Computed values

compound & symmetry & case & functional & remark & result & experiment \\
\hline
monoclinic PbGe3Si2N8 & #6 & - & DFT-PBE & doubtful & orientationally averaged effective hole mass (harmonic average) 2.515 m_e & - \\
trigonal Rh3Si2 & #164 & +2% biaxial strain in the (0001) plane, other dimensions held & MACE-MPA-0 (machine-learned potential) & without LO-TO splitting & maximum zone-center phonon frequency (no LO-TO splitting) 301 cm-1 & - \\
WMo3S4Se4 & P3m1 & +1.8% shear strain between [11-20] and [1-100] & rev-vdW-DF2 & doubtful: the gap is so narrow that the bands may be inverted & average electron effective mass 0.64 m_e & - \\
tetragonal BaZrO3 & #140 & - & GLLB-SC & - & average electron effective mass 0.60 m_e & - \\
galena (PbS) & Fm-3m & -0.5% biaxial strain in the (001) plane & DFT (LDA) & - & min. optical phonon freq. at Γ (imag. as negative) 57.84 cm-1 & - \\
CrZrF6 & Fm-3m & - & RPBE & - & total magnetic moment per atom 0.5 μB per atom & - \\
HfSnO4 & P-421m & - & MACE-MPA-0 (machine-learned potential) & - & volume 13 Å³/atom & - \\
trigonal ScTaP2 & #164 & - & DFT-PBEsol & - & volume 17 Å³/atom & - \\
anti-CdCl2-type Cs2O & - & -2.25% biaxial strain in the (0001) plane & HSE06@PBE & - & computed direct band gap 2.950 eV & unstrained Cs2O (R-3m): smallest direct gap 2.2 eV (powder, 4.2 K, optical absorption) \\
cubic PbGe & #216 & - & r2SCAN+rVV10 & - & density of states N(E) averaged over approximately E_F ± 0.2 eV 0.139 states/eV per atom & - \\
rhombohedral CdAl & #166 & - & DFT-PBE & - & formation energy from the elements 0.1 eV/atom & - \\
cubic AlSb & #216 & - & DFT-r2SCAN & - & volume 29 Å³/atom & volume 28.86 Å³/atom (diffraction) \\
NaCl-type AgI & - & - & PET-OMAD-S (machine-learned potential) & - & bulk modulus B 43 GPa & bulk modulus 26 GPa (B1, 298 K, high-pressure phase, extrapolated to zero pressure, Birch-Murnaghan fit with K0' assumed 5.4, high-pressure X-ray diffraction) \\
In4AlP4As & Cm & - & PBEsol+D3 & - & average electron effective mass 0.07 m_e & - \\
Ca2BiCl & P3m1 & - & HSE06@PBE & - & computed bandgap 1.4 eV & - \\
VS2 & - & isolated sheet, -2.4% biaxial strain in its plane & DFT-PBEsol & - & mean in-plane stress (σ_xx + σ_yy)/2 (negative in compression) -3.018 N/m; spin polarisation near the Fermi level -12.71 % & - \\
trigonal Ca2PCl & #156 & - & DFT-PBEsol & - & polycrystalline shear modulus in the Voigt-Reuss-Hill approximation 9.67 GPa; Hill Young's modulus E_H 26.79 GPa; c11 67.52 GPa; c12 22.50 GPa; c13 24.56 GPa & - \\
rutile TiO2 & P42/mnm & -1.5% biaxial strain in the (001) plane & GFN1-xTB (tight binding) & without LO-TO splitting & maximum zone-center phonon frequency (no LO-TO splitting) 701 cm-1 & unstrained TiO2 (P42/mnm): highest zone-centre phonon 828 cm⁻¹ (300 K, polarised Raman) \\
hexagonal TaVCo6 & #187 & - & DFT-r2SCAN & - & ρ 10.91 g/cc; mean nearest-neighbour distance 2.444 angstrom; a 5.038 angstrom; lattice parameter c 4.052 angstrom; average V-site bond length (12 nearest neighbors) 2.516 angstrom & - \\
TiSn3S8 & R-3m & +3% uniaxial strain along [11-20] & PET-MAD-S 1.6 (machine-learned potential) & - & energy difference ΔE with respect to the unstrained lattice 4.169 meV/atom; uniaxial stress (+ tensile, − compressive) 1.895 GPa & - \\
monoclinic CdMnS2 & #8 & +2.4% uniaxial strain along [100] & DFT-PBE & - & volume 24 Å³/atom & - \\
Rb2AgCrF6 & Fm-3m & - & DFT-PBE & - & total magnetic moment per atom 0.3 μB per atom & - \\
CuSn3O4 & - & isolated sheet, +1.5% uniaxial strain in its plane, at right angles to a shortest lattice vector & PBEsol+D3 & - & density of states N(E) averaged over approximately E_F ± 0.2 eV 0.274 states/eV per atom; maximum site-projected spin moment 0.016 μB & - \\
tetragonal AlSiGeTaO8 & #119 & +0.5% biaxial strain in the (001) plane & DFT-r2SCAN & - & average electron effective mass 1.11 m_e & - \\
β-NaS & - & +2% biaxial strain in the (0001) plane & DFT-PBE & - & energy difference ΔE with respect to the unstrained lattice 3.903 meV/atom; avg. in-plane stress (+ = tension) 1.327 GPa & - \\
trigonal GeSb4Te7 & - & - & DFT (LDA) & doubtful: the gap is so narrow that the bands may be crossed or inverted & computed direct band gap 0.076 eV & - \\
sinoite (Si2N2O) & - & - & DFT-PBE & - & volume 12 Å³/atom & volume 11.70 Å³/atom (diffraction) \\
tetragonal LaYAl2O6 & #123 & +1.5% shear strain between [110] and [001] & DFT-PBE & doubtful & orientationally averaged effective hole mass (harmonic average) 0.859 m_e & - \\
monoclinic AuSi2Sb2 & #15 & - & PET-OMat-S (machine-learned potential) & doubtful: it relaxed to a cell whose proportions differ from the given one's by over 8% & bulk modulus B 43 GPa & - \\
hexagonal close-packed Y & - & - & DFT-PBE & - & density of states N(E) averaged over approximately E_F ± 0.2 eV 1.981 states/eV per atom & - \\
W2S3Te & Imm2 & +1.6% biaxial strain in the (010) plane & PBE+D3(BJ) & - & computed bandgap 0.4 eV & - \\
GeSb2Te4 & - & isolated sheet, +1% uniaxial strain in its plane, at right angles to a shortest lattice vector, other dimensions held & rSCAN & doubtful & electron affinity χ 4.3 eV & - \\